First-principles data

B3AlN2Sb2 (P3m1) by DFT (PBE) -> density of states within about 0.2 eV of the Fermi level 0.190 states/eV per atom
Al2Ge4O11 (No. 2), +0.5% uniaxial strain along [010] by rev-vdW-DF2 -> volume 14 Å³ per atom
WSe3 (No. 191) by DFT (PBEsol) -> elastic constant C33 163.4 GPa, elastic constant C44 13.53 GPa
Sc2PCl3 (No. 123), on the lattice of Sc2PBr3 by DFT (PBE) -> bulk modulus 36 GPa
alpha-Si3N4 by DFT (PBE) (remark: doubtful) -> hole mass (harmonic mean over directions) 1.415 m_e
BaTiTe2H2 (No. 25), +1.5% biaxial strain in the (100) plane by HSE03 -> calculated band gap 0.4 eV
SiGe (P63/mmc) by DFT (PBEsol) -> density of states within about 0.2 eV of the Fermi level 0.366 states/eV per atom, mean Fermi velocity 11.02 10⁵ m/s, shear modulus (Hill average) 28.65 GPa, Young's modulus (Hill average) 77.04 GPa, energy relative to the Cm structure 258.8 meV/atom, Poisson's ratio (Hill average) 0.344
TaWSi4 (No. 12), +3% uniaxial strain along [100] by SevenNet-l3i5 (machine-learned potential) -> volume 14 Å³ per atom
AlB3N3P (No. 44) by GFN1-xTB (tight binding) -> mean electron mass 0.86 electron masses
TlGaSeTe (R3m) by rev-vdW-DF2 -> energy of formation -0.2 eV per atom
ordered In0.5Ga0.5P (No. 156) by GW (G0W0@PBEsol) -> calculated smallest direct gap 1.352 eV [experimental value: In0.5Ga0.5P (alloy, F-43m): band gap 1.9 eV (298 K, direct, disordered, lattice-matched to GaAs, spectroscopic ellipsometry)]
RbCuVF5 (No. 74) by PBE+U -> net moment 0.2 μB per atom
TaPdGe (P4/nmm) by DFT (r2SCAN) -> volume 17 Å³ per atom
Mo2CuCo (No. 156) by DFT (r2SCAN) -> volume 14 Å³ per atom
Ca2AsH (P4/mmm) by DFT (PBEsol) -> volume 21 Å³ per atom
Mn2NiHgAl4 (No. 47), on the lattice of Mn2NiZnAl4 by DFT (PBE) -> density of states within about 0.2 eV of the Fermi level 0.509 states/eV per atom, spin polarisation near the Fermi level -26.26 %, largest spin moment on one atom 2.240 μB
4H-ZnS (No. 186) by DFT (LDA) -> calculated smallest direct gap 1.783 eV [experimental value: band gap 3.85 eV (4H)]
ordered GaP0.5Sb0.5 (No. 115) by DFT (PBEsol) -> lattice constant a 4.078 Å, lattice constant c 5.793 Å, density 5.035 g/cm³, mean distance to the nearest neighbour 2.460 Å, shortest distance from Ga to its first shell of neighbours 2.416 Å, longest distance from Ga to its first shell of neighbours 2.592 Å
CoCu5Sn6 (No. 164), +2% uniaxial strain along [1-100] by r2SCAN+rVV10 -> density of states within about 0.4 eV of the Fermi level 0.429 states/eV per atom
CuCrS2 (R3m), +1% biaxial strain in the (0001) plane by PBEsol+U -> calculated band gap 0.5 eV [experimental value: CuCrS2 (R3m): band gap 0.83 eV (nanostructure, UV-vis-NIR absorption)]
α-quartz SiO2 (P3221) by rigid-ion Morse (force field) (remark: doubtful) -> energy relative to the Pna21 structure -68.86 meV/atom
NbMoS3Se (No. 156), at 3 GPa by GFN1-xTB (tight binding) -> density of states within about 0.2 eV of the Fermi level 0.761 states/eV per atom
TiP (P63/mmc), on the lattice of TiAs by DFT (PBEsol) -> density of states within about 0.2 eV of the Fermi level 0.476 states/eV per atom
M'-type YTaO4, -1.6% biaxial strain in the (001) plane by DFT (PBE) -> hole mass (harmonic mean over directions) 1.880 m_e, energy relative to the unstrained cell 5.245 meV/atom, mean in-plane stress, positive in tension -4.095 GPa